Crystal & Symmetry & Case & Theory & Remark & Result & experiment \\
\hline
Y5Co4Si6 & Immm & - & GGA-PBE & - & volume 17.6 Å³/atom & - \\
TiSi$_2$C$_3$ & I$\bar{4}$m2 & - & DFT-LDA & - & elastic constant C13 147.1 GPa; elastic constant C33 338.2 GPa; elastic constant C44 67.52 GPa & - \\
TiSi$_2$O$_6$ & C2 & - & GGA-PBEsol & - & static dielectric constant 5.6 & - \\
Cd$_3$PSb & Pmm2 & - & GGA-PBE & - & formation energy 0.06 eV/atom & - \\
calcium hafnium sulfide & P3m1 & - & GGA-PBEsol & - & elastic constant C13 55.65 GPa; elastic constant C33 73.62 GPa; elastic constant C44 40.78 GPa & - \\
W3MoO12 & Cmmm & - & PET-OMat-S (machine-learned potential) & - & lowest optical phonon at the zone centre (negative if imaginary) -308.1 cm⁻¹ & - \\
ThAu & Cmcm & - & SevenNet-l3i5 (machine-learned potential) & - & volume 26.4 Å³/atom & - \\
wurtzite boron phosphide & - & - & PBE+D4 & - & hole mass (harmonic mean over directions) 0.371 m_e; shear modulus (Hill average) 171.9 GPa; Young's modulus (Hill average) 385.8 GPa; elastic constant C11 425.6 GPa; elastic constant C12 58.64 GPa & BP (F-43m): shear modulus 136 GPa, Young's modulus 324 GPa \\
Mg$_2$Cd$_2$SiGeO$_8$ & Imm2 & - & GGA-PBEsol & - & formation energy -2.07 eV/atom & - \\
L12 Pt$_3$Fe & Pm$\bar{3}$m & - & SCAN & not the ground state & volume 14.2 Å³/atom & volume 14.42 Å³/atom (diffraction) \\
Sr$_2$ZrVO$_6$ & P4/mmm & +3% biaxial strain in the (001) plane & HSE06 hybrid DFT & doubtful: the run may have ended in a false, metastable or unconverged electronic or spin state & computed band gap 0.00 eV & - \\
TiPdAlAs & Pmn21 & +1.6% uniaxial strain along [010] & PET-MAD-S 1.6 (machine-learned potential) & - & volume 17.1 Å³/atom & - \\
WC-type niobium nitride & - & - & CHGNet 0.3.0 (machine-learned potential) & - & volume 11.1 Å³/atom & volume 10.44 Å³/atom (diffraction) \\
NbMoS$_3$Se & P3m1 & - & PBE+D3(BJ) & - & density of states within about 0.2 eV of the Fermi level 0.454 states/eV per atom & - \\
HfSi3O8 & C2 & - & GGA-PBEsol & - & formation energy -2.98 eV/atom & - \\
PbCaTi$_2$O$_6$ & I$\bar{4}$2m & - & SevenNet-0 (machine-learned potential) & - & formation energy -2.74 eV/atom & - \\